First-principles data

We ran B3LYP on LiYbW2O8 (P2/c) and found that its calculated Eg is 4.05 eV.
When hafnium tin carbide MAX phase (P6_3/mmc) is calculated with rev-vdW-DF2, the c33 is 256 GPa, the c44 is 101 GPa and the c66 is 90.5 GPa.
We ran r2SCAN+rVV10 on C11b Hf2Cu and found that its a-axis lattice constant is 3.147 Å and its lattice parameter c is 11.093 Å. As measured, it has a = 3.164, c = 11.153 Å (C11b).
When Rb5Li6B11O22 (C2) is calculated with LAK, the atomic volume is 12.3 Å3/atom. As measured, it has a volume of 12.34 Å³/atom (153 K, diffraction).
We ran revPBE on Y2Mo4O15 (P2_1/c) and found that its atomic volume is 17.7 Å3/atom. Measurements on it find a volume of 15.79 Å³/atom (293 K, diffraction).
We ran revPBE+D3 on hcp zinc (P6_3/mmc) (remark: the same as without the splitting, since it has no polar mode) and found that its highest phonon frequency as q → 0 including the nonanalytic term is 192 cm^-1.
We ran PBE+D3 on perovskite potassium cobalt fluoride (remark: the highest of several) and found that its zone-center LO phonon frequency is 479 cm^-1.
When beta-lithium gallate is calculated with HSE06+D3 (remark: of the electrons alone, at long wavelengths), the refraction index is 1.73 and the birefringence δ is 0.0280. Experiment gives it a refractive index of 1.7852 (single crystal, at 470 nm, greatest principal value).
When terbium phosphate (I4_1/amd) is calculated with revTPSS (remark: 4f levels left out), the calculated Eg (direct) is 6.17 eV.
We ran HSE06+D3 on cubic sodium sulfide and found that its E_form is -1.27 eV per atom. When Na2S (Fm-3m) is measured, the formation enthalpy is -365 kJ/mol (298 K, thermochemical tables).
We ran r2SCAN+U on layered lithium cobalt oxide (R-3m) and found that its bulk modulus B is 164 GPa. When it is measured, the bulk modulus is 149 GPa.
We ran DFT (PBE) on AlB2-type vanadium diboride and found that its aggregate shear modulus is 242 GPa, its aggregate Young's modulus is 566 GPa, its ν_iso is 0.169, its c11 is 682 GPa, its c12 is 121 GPa and its c13 is 126 GPa. In the lab, it shows a Young's modulus of 510 GPa.
We ran PBE0 on silver orthoperiodate (R-3c) and found that its atomic volume is 13.9 Å3/atom. Measurements on it find a volume of 13.63 Å³/atom (diffraction).
When Magnéli phase tetratitanium heptoxide is calculated with vdW-DF3-opt2, the E_form is -3.21 eV per atom. Experiment gives it a formation enthalpy of -3.1937 eV/atom (298 K).
When Ir3Ge7-type molybdenum antimonide is calculated with hybrid DFT (HSE06), the E_form is -0.05 eV per atom.
When L12 ScAl3 (Pm-3m) is calculated with LAK, the c33 is 204 GPa, the c44 is 83.1 GPa and the c66 is 83.1 GPa.
When MoI2 (Cmce) is calculated with revTPSS (remark: it relaxed far from the starting structure), the a-axis lattice constant is 17.403 Å, the b is 12.784 Å and the lattice parameter c is 12.772 Å. Experimentally, it has a = 15.803, b = 12.562, c = 12.562 Å (diffraction, on the paper's own axes).
When hexagonal Laves phase GdRu2 is calculated with PET-OMATPES (a learned potential that was trained on r2SCAN), at its own relaxed structure and not DFT's, the atomic volume is 17.9 Å3/atom.
We ran HSEsol on YbCd6 (I23) and found that its E_form is -0.22 eV per atom.
We ran r2SCANh on CuSO4·5H2O (P-1) and found that its atomic volume is 8.5 Å3/atom. In the lab, it shows a volume of 8.54 Å³/atom (100 K, diffraction).
We ran PBE0 on Ba3ZnSb2O9 (P63/mmc) and found that its a-axis lattice constant is 5.861 Å and its lattice parameter c is 14.493 Å. As measured, it has a = 5.854, c = 14.45 Å (diffraction).
When FeB-type YNi is calculated with hybrid DFT (HSE06), the atomic volume is 19.9 Å3/atom. Experimentally, YNi (Pnma) has a volume of 20.34 Å³/atom (diffraction).
We ran r2SCAN+rVV10, corrected for spin-orbit coupling on spinel Sn3N4 (Fd-3m) and found that its calculated Eg is 0.97 eV. Measurements on it find a band gap of 1.55 eV (γ, spinel).
We ran revPBE on Ba (Im-3m) and found that its vL is 2.10 km s⁻¹, its transverse elastic wave velocity is 1.24 km s⁻¹ and its Debye temperature (ΘD) is 95.7 K. When it is measured, the longitudinal speed of sound is 2080 m/s (bcc, 293 K), the transverse speed of sound is 1160 m/s (W type (bcc)) and the Debye temperature is 110 K (compiled low-temperature limit).
We ran MS2 on diamond-cubic Ge (Fd-3m) and found that its bulk modulus B is 74 GPa. As measured, it has a bulk modulus of 74.9 GPa (diamond structure, 295 K).
We ran G0W0@r2SCAN on Na2ZnGe2S6 (Cc) (on the r2SCAN structure) and found that its calculated Eg is 4.20 eV. Measurements on Na2ZnGe2S6 (Cc) find a band gap of 3.25 eV.
When frohbergite (iron ditelluride) is calculated with DFT (PBE), the a-axis lattice constant is 5.258 Å, the b is 6.257 Å and the lattice parameter c is 3.895 Å. In the lab, it shows a = 5.26 Å (ε, oP6, on the paper's own axes).
When rutile MgF2 (P42/mnm) (on the r2SCAN structure) is calculated with an optimally tuned hybrid, the calculated Eg is 13.31 eV. When MgF2 (P42/mnm) is measured, the optical gap is 11.8 eV (single crystal).
We ran r2SCAN+D3 on perovskite erbium orthoferrite and found that its E_form is -2.89 eV per atom. Measurements on ErFeO3 (Pnma) find a formation enthalpy of -1400 kJ/mol, or -2.903 eV/atom (298.15 K, solid-state electrochemical cells and DSC).
When rhombohedral bismuth is calculated with optB86b-vdW, the a-axis lattice constant is 4.563 Å and the lattice parameter c is 11.765 Å. Measurements on it find a = 4.535, c = 11.814 Å (A7, hexagonal axes).
We ran G0W0@HSE06 on Ba2YInTe5 (Cmc2_1) (on the r2SCAN+rVV10 structure) and found that its calculated Eg is 1.90 eV. In experiments on Ba2YInTe5 (Cmc21), the band gap is 1.36 eV (powder, diffuse reflectance).
We ran LAK on barium chromate (Pnma) and found that its calculated Eg is 3.30 eV. Measurements on BaCrO4 (Pnma) find a band gap of 2.6 eV.